First-principles data

Compound & Space group & Functional & Result & experiment \\
\hline
kanonaite (MnAlSiO$_5$) & - & r²SCAN+U & ΔH$_f$ -2.88 eV atom⁻¹ & - \\
rubidium cadmium tribromide & No. 62 & GGA-PBE & net magnetization 0.00 μ_B/atom & - \\
TiTc$_2$O$_6$ & No. 136 & r²SCAN & mean atomic volume 10.8 Å³ per atom & - \\
Ba$_5$AuBi$_2$ & No. 140 & GGA-PBE & mean atomic volume 42.7 Å³ per atom & - \\
LiTlS & No. 129 & r²SCAN & volumetric mass density 6.07 g/cm³; crystal binding energy relative to isolated atoms 3.14 eV atom⁻¹ & - \\
KFe$_2$OF$_5$ & No. 71 & r²SCAN+U fit to orders & magnon band width W$_{mag}$ (fit to spin configurations) 92 meV; Curie-Weiss temperature from energy mapping -1007 K; magnon velocity from energy mapping 32.2 km/s; molecular-field Néel point (fit to ordered spin states) 954 K & - \\
Cr$_2$TaWO$_8$ & No. 3 & r²SCAN & ΔH$_f$ -2.55 eV atom⁻¹ & - \\
Ba2ZnO2Br2 & C2/m & r²SCAN & volumetric mass density 5.03 g/cm³; crystal binding energy relative to isolated atoms 4.39 eV atom⁻¹ & - \\
Li$_2$BeOF$_2$ & No. 160 & r²SCAN & volumetric mass density 2.84 g/cm³; energy above the lowest-energy combination of other phases 37 meV per atom; crystal binding energy relative to isolated atoms 5.00 eV atom⁻¹ & - \\
Mn$_5$Be$_2$P & No. 140 & r²SCAN & calculated band gap E$_g$ 0.00 eV & - \\
YTaO4 & I41/amd & r²SCAN & ΔH$_f$ -3.42 eV atom⁻¹ & YTaO4 (M' monoclinic, P2/c): formation enthalpy -2067 kJ/mol (powder, 298 K, oxide melt solution calorimetry with literature oxide enthalpies) \\
Ga$_2$TeS$_2$ & No. 109 & r²SCAN & net magnetization 0.00 μ_B/atom & - \\
Fe4Ir2GaAs & P-4m2 & GGA-PBE & mean atomic volume 13.1 Å³ per atom & - \\
Sr$_4$NiO$_5$ & No. 166 & r²SCAN+U & net magnetization 0.20 μ_B/atom & - \\
SrHgF$_4$ & No. 141 & r²SCAN+rVV10 & lowest Γ-point optical vibrational wavenumber 55 cm^-1; highest zone-centre vibrational frequency including the LO shift 376 cm^-1 & - \\
W$_2$IrB$_2$ & No. 70 & r²SCAN & volumetric mass density 14.35 g/cm³; energy above the lowest-energy combination of other phases 944 meV per atom; crystal binding energy relative to isolated atoms 6.52 eV atom⁻¹; density of states at the Fermi energy 0.37 per eV per atom & - \\